GFN1-xTB (tight binding) predicts that 3R-molybdenum(IV) selenide (remark: doubtful: it relaxed to a cell whose proportions differ from the given one's by over 8%) has a Voigt–Reuss–Hill shear modulus of 20.18 GPa, a Young's modulus (Voigt–Reuss–Hill average) of 52.43 GPa, an elastic stiffness coefficient c11 of 127.6 GPa, an elastic stiffness coefficient c12 of 31.86 GPa, an elastic stiffness coefficient c13 of 9.86 GPa and an elastic stiffness coefficient c33 of 63.47 GPa. optB88-vdW predicts that the neutral Ti vacancy (V(Ti)) in TiSeTe (space group P-3m1, No. 164) (biaxial ε_∥ = +1%, (0001) plane in the ordered lattice's basis, cell size 24 atoms) has a density of states within about 0.4 eV of the Fermi energy of 0.566 states/eV per atom. MACE-MPA-0 (machine-learned potential) predicts that a freestanding sheet of TiPI (space group P3m1, No. 156) (layer number N = 1) (remark: doubtful: it includes the strain energy of another functional's geometry) has an E_form of -0.67 eV per atom. PBE gives the (110) surface of CaV2O6 (space group C2/m) (10.3 Å film) an ionization potential (IP) of 7.37 eV. PBEsol gives Au replacing Pd (Au(Pd)) (8-fold site) in strontium zirconium palladium antimonide (SrZrPd2Sb2) (space group R3m, No. 160) (12.5% Au-doped) an a-axis lattice constant of 4.556 Å, a cell parameter along the c axis of 23.97 Å, a doped-site bond distance d_avg, averaged over the 8 nearest neighbours of 2.864 Å and a volumetric strain based on volume per atom of 1.135 %. optB86b-vdW predicts that rutile stannic oxide(0 0 1) (space group P42/mnm, No. 136) (8.1 Å slab) has a calculated bandgap energy of 0.42 eV. As measured, bulk SnO2 (rutile, P42/mnm) has a band gap of 3.7 eV. PW91 predicts that KTaO3 (space group Amm2) has a cell volume per atom of 13.1 A^3/atom. Experiment gives KTaO3 (Pm-3m) a volume of 12.69 Å³/atom (298 K, diffraction). r2SCAN predicts that rhenium carbide (Re2C) (space group P63/mmc, No. 194) has an E_form of -0.12 eV per atom.